Q: What does HSE give for Sr2CuGaO3S (P4/nmm)?
A: The calculated largest spacing between adjacent energy levels near the Fermi level is 2.054 eV and the calculated HOMO-LUMO energy gap ΔEHL is 2.054 eV.
In the lab, Sr2CuGaO3S (P4/nmm) shows a band gap of 2.43 eV (powder, diffuse reflectance).

Q: What does HSE give for V substituting for Si (site 1 of 2) in B3Si (Imma) (1 in 8)?
A: The calculated largest spacing between adjacent energy levels near the Fermi level is 1.664 eV, the calculated HOMO-LUMO energy gap ΔEHL is 1.664 eV, the total spin moment per cell is 1 μ_B and the highest spin moment of any atom is 0.914 μ_B.
Experimentally, undoped B3Si (Imma) has a band gap of 2.0 eV (diffuse reflectance).

Q: What does GGA-PBEsol give for S replacing O (S_{O}) (site 1 of 2) in LuH2O2Cl (Pnma) (on 1 of 16 sublattice sites)?
A: The calculated largest spacing between adjacent energy levels near the Fermi level is 3.997 eV and the calculated HOMO-LUMO energy gap ΔEHL is 3.997 eV.

Task: estimate the HSE result for a neutral Cl vacancy (V_{Cl}) in barium lead chloride BaPbCl4 (P4/mmm) (24-atom host supercell).
Answer: calculated largest spacing between adjacent energy levels near the Fermi level 3.265 eV, calculated HOMO-LUMO energy gap ΔEHL 0.587 eV, total spin moment per cell 1 μ_B and highest spin moment of any atom 0.128 μ_B

Task: estimate the DD-PBE0 result for P substituting for O (5-fold site) in LaO2 (C2/m) (1 in 36) (remark: doubtful).
Answer: calculated largest spacing between adjacent energy levels near the Fermi level 2.270 eV

Task: estimate the B3PW91 result for the barium lanthanum copper telluride BaLaCuTe3 (Pnma).
Answer: calculated largest spacing between adjacent energy levels near the Fermi level 1.900 eV and calculated HOMO-LUMO energy gap ΔEHL 1.900 eV

Q: What does HISS give for neutral Si on the Ge site (Si_{Ge}) (site 3 of 3) in Si5Ge3Sn2 (Imm2) (30-atom host supercell)?
A: The calculated largest spacing between adjacent energy levels near the Fermi level is 0.728 eV and the calculated HOMO-LUMO energy gap ΔEHL is 0.728 eV.

Task: estimate the GW (G0W0@PBEsol) result for a neutral Te-on-Zn antisite (next to 1 S and 3 Te) in Zn4STe3 (Amm2) (32-atom cell) (remark: doubtful: the step to a band edge, which was taken from another method's bands, may not hold here).
Answer: calculated largest spacing between adjacent energy levels near the Fermi level 1.156 eV and calculated HOMO-LUMO energy gap ΔEHL 1.156 eV

Q: What does DD-r2SCANH give for Bi replacing S (Bi_{S}) (site 2 of 2) in La2S3 (lanthanum sesquisulfide) (C2/m) (5.56% Bi doping)?
A: The calculated largest spacing between adjacent energy levels near the Fermi level is 1.610 eV, the calculated HOMO-LUMO energy gap ΔEHL is 1.610 eV, the total spin moment per cell is 1 μ_B and the highest spin moment of any atom is 0.540 μ_B.
As measured, undoped La2S3 (phase not stated) has a band gap of 2.7 eV.

Task: estimate the HSE result for the potassium strontium tin bromide K2SrSnBr6 (R3).
Answer: calculated largest spacing between adjacent energy levels near the Fermi level 4.170 eV and calculated HOMO-LUMO energy gap ΔEHL 4.170 eV

Task: estimate the GGA-PBEsol result for Pb replacing Al (Pb_{Al}) in scandium indium aluminum nitride ScIn2AlN4 (R3m) (on 1 of 4 sublattice sites).
Answer: calculated largest spacing between adjacent energy levels near the Fermi level 0.599 eV and calculated HOMO-LUMO energy gap ΔEHL 0.000 eV

Q: What does EV93 give for a neutral N vacancy (V_{N}) (site 1 of 3) in yttrium scandium nitride YScN2 (C2) (36-atom host supercell)?
A: The calculated largest spacing between adjacent energy levels near the Fermi level is 0.303 eV and the calculated HOMO-LUMO energy gap ΔEHL is 0.000 eV.

Task: estimate the r²SCAN result for cubic cesium manganese trichloride.
Answer: calculated largest spacing between adjacent energy levels near the Fermi level 3.870 eV and calculated HOMO-LUMO energy gap ΔEHL 3.870 eV

Task: estimate the r2SCAN+D3(BJ)-ATM result for ScAlN2 (P4mm).
Answer: calculated largest spacing between adjacent energy levels near the Fermi level 0.650 eV and calculated HOMO-LUMO energy gap ΔEHL 0.650 eV

Q: What does GW (G0W0@HSE06) give for the barium zirconium oxide Ba6ZrO8 (I4/mmm)?
A: The calculated largest spacing between adjacent energy levels near the Fermi level is 4.144 eV and the calculated HOMO-LUMO energy gap ΔEHL is 4.144 eV.

Task: estimate the HSE12s result for Pb replacing Cu (Pb_{Cu}) in Cu2ZnSiS4 (copper zinc silicon sulfide) (Pmn2_1) (on 1 of 8 sublattice sites).
Answer: calculated largest spacing between adjacent energy levels near the Fermi level 1.677 eV, calculated HOMO-LUMO energy gap ΔEHL 0.375 eV, total spin moment per cell 1 μ_B and highest spin moment of any atom 0.209 μ_B
Measurements on undoped Cu2ZnSiS4 (wurtz-stannite, Pmn21) find a band gap of 2.97 eV (300 K, indirect).

Q: What does AM05 give for the magnesium beryllium carbide Mg7BeC16 (Cm) (closely spaced dopants)?
A: The calculated largest spacing between adjacent energy levels near the Fermi level is 2.491 eV and the calculated HOMO-LUMO energy gap ΔEHL is 2.491 eV.

Q: What does HSE give for Ge4Si7C (R3)?
A: The calculated largest spacing between adjacent energy levels near the Fermi level is 0.723 eV and the calculated HOMO-LUMO energy gap ΔEHL is 0.723 eV.

Task: estimate the HSE result for Cd replacing Ag (Cd_{Ag}) in strontium scandium silver telluride SrScAgTe3 (P2_1/m) (on 1 of 4 sublattice sites).
Answer: calculated largest spacing between adjacent energy levels near the Fermi level 1.082 eV and calculated HOMO-LUMO energy gap ΔEHL 0.000 eV

Q: What does RS-DDH give for neutral interstitial O (O_{i}) in ceria (cerium dioxide) (48-atom host supercell)?
A: The calculated largest spacing between adjacent energy levels near the Fermi level is 3.363 eV and the calculated HOMO-LUMO energy gap ΔEHL is 3.363 eV.
Experimentally, undoped CeO2 (fluorite, Fm-3m) has a band gap of 3.2 eV (single crystal, UV-visible absorption).

Task: estimate the vdW-DF3-opt2 result for PbLi2GeS3Se (Cm).
Answer: calculated largest spacing between adjacent energy levels near the Fermi level 1.911 eV and calculated HOMO-LUMO energy gap ΔEHL 1.911 eV

Q: What does PBE0-1/3 give for neutral interstitial Se (Se_{i}) in manganese chromium selenide MnCr2Se4 (P-1) (28-atom host supercell)?
A: The calculated largest spacing between adjacent energy levels near the Fermi level is 1.479 eV, the calculated HOMO-LUMO energy gap ΔEHL is 1.479 eV, the total spin moment per cell is 0.000 μ_B and the highest spin moment of any atom is 4.451 μ_B.

Task: estimate the DSH result for the lutetium aluminum oxide Lu3AlO6 (R-3).
Answer: calculated largest spacing between adjacent energy levels near the Fermi level 7.629 eV and calculated HOMO-LUMO energy gap ΔEHL 7.629 eV

Task: estimate the GW (G0W0@r2SCAN) result for a neutral O vacancy (V_{O}) (site 9 of 10) in In2SiO5 (P-1) (32-atom host supercell).
Answer: calculated largest spacing between adjacent energy levels near the Fermi level 3.909 eV and calculated HOMO-LUMO energy gap ΔEHL 3.909 eV